When GeNiTi (112) [#62] (nonmagnetic calculation) is calculated with r2SCAN, the γ_surf is 2.0 J/m2.

We ran derived from the study of a defect (r2SCAN, against HSE06's band edges), and from the study of self-trapping (r2SCAN, with the carrier's self-interaction removed) on interstitial H in BaTm2O4 [Pnma] and found that its hole-to-proton replacement energy is -1.26 eV.

Experimentally, O5V2 (orthorhombic layered (Pmmn)) has an optical gap of 2.3 eV (single crystal, 300 K, transmission EELS). When O5V2 [#12] is calculated with HSE06, the calculated bandgap is 3.6 eV.

When Ti2GaGe2Sb [Cmcm] is calculated with r2SCAN, the calculated density is 6.88 g/cc, the decomposition energy ΔEd (compound minus competing phases) is 90 meV/atom, the energy of cohesion is 4.18 eV per atom and the density of states at the Fermi level is 0.53 per eV per atom.

When InLiSe2 (010) [#33] is calculated with r2SCAN+rVV10, the ionization potential (IP) is 6.2 eV.

We ran r2SCAN+U on CaMnGeO4 [Pnma] and found that its shear elastic modulus is 46 GPa and its tensile modulus is 120 GPa.

When TbYSb2 [P4/mmm] is calculated with r2SCAN, the average volume per atom is 30 Å^3/atom.

We ran HSE06 on MoSTe [#58] and found that its calculated minimum direct band gap is 1.39 eV and its calculated band gap in the presence of spin-orbit coupling is 1.03 eV.

When BeBi18CIn4Zr30 [#157] is calculated with r2SCAN, the decomposition energy ΔEd (compound minus competing phases) is 29 meV/atom, the energy of cohesion is 4.78 eV per atom and the density of states at the Fermi level is 0.43 per eV per atom.

We ran r2SCAN on a neutral copper-site vacancy in Cu3MnS4 [#215] and found that its net magnetic moment of the vacancy supercell relative to the pristine supercell is 0.00 μB.

We ran r2SCAN+U on Ba7CuFe8As16O44 [Pm] and found that its enthalpy of formation is -1.9 eV per atom.

We ran HSE06 on BaIn2La2O7 [#136] and found that its magnetic moment is 0.0 μB/atom.

When N5ZnZr4 [#25] is calculated with r2SCAN-L, the average volume per atom is 14 Å^3/atom.

Measurements on Ni2O4Si (Pnma) find a density of 4.917 g/cm³ (olivine, 298 K, X-ray diffraction). When Ni2O4Si olivine is calculated with r2SCAN, the calculated density is 4.95 g/cc, the decomposition energy ΔEd (compound minus competing phases) is 6 meV/atom and the energy of cohesion is 5.58 eV per atom.

We ran HSE06 on MgZn2Be3Te6 [Pna21] and found that its calculated bandgap is 2.9 eV.

We ran HSE06 on GeLi2S4Zn [#7] and found that its enthalpy of formation is -1.0 eV per atom.